Compound, Symmetry, System, Theory, Remark, Volume [Å³/atom], experiment
InKSe2, R-3m, -, HSE06, -, 27.4, InKSe2 (C2/c): volume = 31.17 Å³/atom (diffraction)
C26H26S2, P-1, -, SevenNet-0+D3(BJ) (machine-learned potential), doubtful: it relaxed to a cell whose proportions differ from the given one's by over 8%, 8.8, "volume = 9.44 Å³/atom (120 K, diffraction)"
Ir3Nb4Rh, Pmmm, -, r2SCAN, -, 15.8, -
Ba4Hf3O12Ru, P4/mmm, -, r2SCAN, -, 14.1, -
HfS2Se2Zr, P2/m, -, rev-vdW-DF2, -, 23.6, -
WCo3Si5, I-4m2, -, SCAN+rVV10, -, 13.0, -
AlCaCu2, R-3m, -, OFR2, -, 18.9, -
NbPS2Sr, P4/mmm, -, MS-PBEl, -, 23.1, -
AsO6PbSb, P312, -, PBEsol, -, 13.7, -
molybdenum hexafluoride, Pnma, +0.75% uniaxial strain parallel to [001], rev-vdW-DF2, -, 14.7, unstrained MoF6 (Pnma): volume = 14.16 Å³/atom (diffraction)
CeMgP2Pt2, P-3m1, -, N12, doubtful: it relaxed to a cell whose proportions differ from the given one's by over 8%, 16.8, -
BaO5PbZr, C2/c, biaxially strained by -0.5% in the (100) plane, HSE06, -, 16.6, -